compound & symmetry & case & functional & remark & result & experiment \\
\hline
Hf$_{2}$AsP & R-3m & - & HSE06 & - & N(E) within ~0.4 eV of E$_{F}$ 0.334 states/eV per atom & - \\
double perovskite strontium aluminum tantalate & - & Bi-on-Al substitution, sublattice concentration 1/4 & PBEsol & doubtful: two programs disagree under PBEsol & ΔE$_{sub}$ 7.97 eV & - \\
ScAl$_{2}$ & Cmmm & H$_{\mathrm{i}}^{0}$, 72-site supercell & PBEsol & - & N(E) within ~0.4 eV of E$_{F}$ 0.390 states/eV per atom & - \\
Zr$_{4}$RuRh & P4/mmm & (110) face, 4.6 Å thick layer & r2SCAN & - & electron work function 3.82 eV & - \\
SrCa$_{3}$Zn & Cm & (010) face, 6.2 Å thick layer & HSE12s & doubtful: it includes the strain energy of another functional's geometry & E$_{surf}$ 0.51 J/m² & - \\
Pt$_{4}$Sn & I4/m & (101) face, 10.2 Å thick layer & r2SCAN & - & N(E) within ~0.2 eV of E$_{F}$ 0.818 states/eV per atom & - \\
Sr$_{3}$Ga$_{3}$Si$_{2}$SbO$_{14}$ & P321 & Pb$_{\mathrm{Ga}}$, sublattice concentration 1/6 & AM05 & doubtful: it includes the strain energy of another functional's geometry & ΔE$_{sub}$ 3.88 eV & - \\
Cd$_{3}$ZnO$_{4}$ & Cmmm & - & MACE-MPA-0 (machine-learned potential) & - & VRH shear modulus G 42.31 GPa; VRH-averaged elastic modulus E 112.7 GPa; Poisson's ratio (Hill) 0.332; polycrystalline longitudinal elastic wave velocity v$_{l}$ 4.716 km/s; isotropic aggregate V$_{S}$ 2.364 km/s; Debye temperature from elastic constants 337.5 K & - \\
AgF2 & I4/mcm & - & PET-MAD-S 1.6 (machine-learned potential) & - & atomic volume 13.9 A^3/atom & AgF2 (Pbca): volume = 13.80 Å³/atom (diffraction) \\
Mo$_{3}$VTe$_{8}$ & P-6m2 & neutral vanadium on the Te site (site 1 of 4), 36-atom supercell, elemental reference states & r2SCAN+rVV10 & - & defect formation enthalpy ΔH$_{f}$ 2.78 eV & - \\
Cs3Au2I & P4/mmm & neutral I vacancy, 24-atom cell, from the pure elements & MS-B86bl & doubtful: it includes the strain energy of another functional's geometry & defect formation enthalpy ΔH$_{f}$ 2.98 eV & - \\
Sc$_{3}$Cu$_{2}$Al & P4/mmm & (101) face, 9.2 Å thick layer & HSE06 & doubtful: it includes the strain energy of another functional's geometry & E$_{surf}$ 1.68 J/m² & - \\
Ba$_{2}$Ga$_{3}$Si & P-6m2 & (11-20) face, 8.6 Å thick layer & r2SCAN+SOC & doubtful: it includes the strain energy of another functional's geometry & E$_{surf}$ 0.79 J/m² & - \\
Ba$_{2}$SrV$_{2}$O$_{8}$ & R-3m & - & HSE06 & - & enthalpy of mixing ΔH$_{mix}$ from the R-3m end members Ba$_{3}$V$_{2}$O$_{8}$ and Sr$_{3}$V$_{2}$O$_{8}$ 13.20 meV per atom & - \\
L21 Zr$_{2}$TiAl & - & Y$_{\mathrm{Zr}}$, sublattice concentration 1/16 & PBEsol & - & N(E) within ~0.4 eV of E$_{F}$ 1.236 states/eV per atom; spin polarization ratio near the Fermi energy 6.78 %; total spin magnetic moment of the cell 12.11 μ_B; largest atomic spin magnetic moment 1.126 μ_B & - \\
YAgW$_{2}$O$_{8}$ & C2/m & Vac$_{\mathrm{W}}^{0}$ (4-fold site), 24-atom supercell, elemental reference states & optPBE-vdW & doubtful: it includes the strain energy of another functional's geometry & defect formation enthalpy ΔH$_{f}$ 15.96 eV & - \\
HgZnS2 & Pm & neutral Zn-on-Hg antisite (site 3 of 3), 24-atom cell, from the pure elements & r2SCAN & - & defect formation enthalpy ΔH$_{f}$ -1.63 eV & - \\
Y$_{4}$N$_{2}$STe$_{2}$ & C2/m & (010) face, 7.9 Å thick layer & HSEsol+SOC & - & ionisation energy 4.76 eV & - \\
RhNi4 & I4/m & - & PBEsol+SOC & - & total magnetic moment per atom 0.68 μ_B/atom & - \\
CdHg$_{3}$Zn$_{4}$S$_{8}$ & P3m1 & Ga$_{\mathrm{Zn}}$ (site 2 of 4), sublattice concentration 1/12 & HSE06 & - & calculated largest E$_{g}$ near the Fermi energy 0.689 eV; calculated E$_{LUMO}$ − E$_{HOMO}$ 0.000 eV & - \\
LaCr$_{4}$Se$_{8}$ & R-3m & Mn$_{\mathrm{Cr}}$ (site 2 of 2), sublattice concentration 1/8 & LDA & doubtful: it includes the strain energy of another functional's geometry & ΔE$_{sub}$ 0.09 eV & - \\
Ca3PdIn3Sn2 & P-62m & - & HSE06 & doubtful: it includes the strain energy of another functional's geometry & E$_{form}$ -0.66 eV per atom & - \\
Mg$_{4}$Se$_{2}$IBr$_{3}$ & Cm & - & r2SCAN+D3(BJ) & - & calculated density 4.099 g cm⁻³; mean nearest-neighbour (NN) spacing 2.701 Å; unit-cell parameter a 20.46 Å; length of lattice vector b 3.884 Å; lattice parameter c 6.708 Å; angle between the a and c axes of the conventional cell 109.1 degrees & - \\
SrPdSi$_{3}$ & I4mm & Sn$_{\mathrm{Si}}$ (5-fold site), sublattice concentration 1/27 & r2SCAN & - & N(E) within ~0.4 eV of E$_{F}$ 0.317 states/eV per atom & - \\
RbScFeCl$_{6}$ & P312 & - & vdW-DF & doubtful: it relaxed to a cell whose proportions differ from the given one's by over 8% & calculated largest E$_{g}$ near the Fermi energy 1.481 eV; calculated E$_{LUMO}$ − E$_{HOMO}$ 0.124 eV & - \\
Heusler ScCu$_{2}$Al & - & Al$_{\mathrm{Cu}}^{0}$, 32-site supercell & vdW-DF-cx & - & N(E) within ~0.4 eV of E$_{F}$ 0.330 states/eV per atom & - \\
AlSb & P4$_{2}$/mnm & (100) face, 11.2 Å thick layer & HSE06 & - & calculated direct band gap 0.753 eV & bulk AlSb (F-43m): smallest direct gap = 2.22 eV (300 K) \\
NaCl-type SnAs & - & Vac$_{\mathrm{As}}^{0}$, 32-site supercell & r2SCAN & - & N(E) within ~0.4 eV of E$_{F}$ 0.388 states/eV per atom & - \\
Y$_{6}$Au$_{5}$Sn & Cmmm & Y$_{\mathrm{i}}^{0}$, 36-site supercell & r2SCAN & - & N(E) within ~0.4 eV of E$_{F}$ 0.624 states/eV per atom & - \\
HfCrS$_{2}$Te$_{2}$ & P2/m & sheet, 2L & rev-vdW-DF2 & - & mean nearest-neighbour (NN) spacing 2.534 Å; distance between the outermost atomic planes 10.22 Å; average interlayer distance d 6.377 Å & - \\
ZrSn$_{3}$O$_{8}$ & Immm & - & r2SCAN+rVV10 & doubtful: it includes the strain energy of another functional's geometry & E$_{form}$ -2.45 eV per atom & - \\
Zr$_{4}$PtSi & P4/mcc & (101) face, 4.2 Å thick layer & WC & doubtful: it includes the strain energy of another functional's geometry & E$_{surf}$ 2.06 J/m² & - \\